With HSE03, we obtain for Hf2AlSi2 (Immm) (+1.6% biaxial strain in the (010) plane) a theoretical VBM–CBM gap of 0.0 eV.
Calculations on TiCu (Pmmm) (on the lattice of TiIr) with SOGGA yield a magnetization M of 0.4 μB per atom.
With GGA-PBEsol, we obtain for L12 Au3Cu ((110) in-plane biaxial strain of -1%) a mean atomic volume of 16 Å³ per atom. Measurements on unstrained Au3Cu (Pm-3m) find a volume of 15.76 Å³/atom (diffraction).
With PET-OMAD-S (machine-learned potential), we obtain for RhGa2 (I4/mcm) an enthalpy of formation of -0.5 eV/atom.